First-principles data

Calculations on ordered CdSe0.5Te0.5 (space group No. 8) with MACE-MPA-0+D3(BJ) (machine-learned potential) yield a volume of 31.9 Å³ per atom. With PET-OMAD-S (machine-learned potential), we obtain for BiInNi2 (space group No. 31) (+4.5% biaxial strain parallel to (010)) a volume of 17.4 Å³ per atom. Calculations on Ga2H2Pb (space group No. 164) with PW91 yield a density of states within about 0.2 eV of the Fermi level of 0.133 states/eV per atom. Calculations on Ga2Al2SnO8 (space group C2/m) with r2SCAN meta-GGA yield a volume of 11.1 Å³ per atom. Calculations on PbFCl-type zirconium oxysulfide (+2% biaxial strain parallel to (001)) with DFT-LDA yield a volume of 13.5 Å³ per atom. In experiments on unstrained ZrOS (P213), the volume is 15.40 Å³/atom (diffraction). With PBE+D3(BJ), we obtain for CdO2Sn (space group No. 107) (fixed MgSnO2 cell) a computed smallest direct gap of 0.992 eV. Calculations on an isolated sheet of AlAs2B with HSE06 hybrid DFT yield a computed smallest direct gap of 2.205 eV. Calculations on TiSi3O8 (space group C2/m) (+2.25% biaxial strain in the (010) plane) with LAK yield a hole mass (harmonic mean over directions) of 1.723 m_e. With GFN1-xTB (tight binding), we obtain for ordered Si0.625Ge0.375 (space group No. 215) (+1.2% biaxial strain parallel to (111)) an energy relative to the unstrained cell of 3.253 meV/atom and a mean in-plane stress, positive in tension of 1.858 GPa. With SevenNet-0 (machine-learned potential), we obtain for C6Hf2Ta3W (space group No. 8) (+1% biaxial strain parallel to (001)) an energy relative to the unstrained cell of 2.745 meV/atom and a mean in-plane stress, positive in tension of 3.829 GPa. Calculations on Cl16Ga4Hg11P4 (space group No. 12) (-2% uniaxial deformation along [001]) with r2SCAN+D4 (remark: doubtful) yield a hole mass (harmonic mean over directions) of 7.761 m_e. Calculations on ordered Mg0.75Zn0.25O (space group No. 221) (applied [001]–[110] shear of +3.6%) with PBE+D3(BJ) yield a lowest optical phonon at the zone centre (negative if imaginary) of 182.9 cm⁻¹.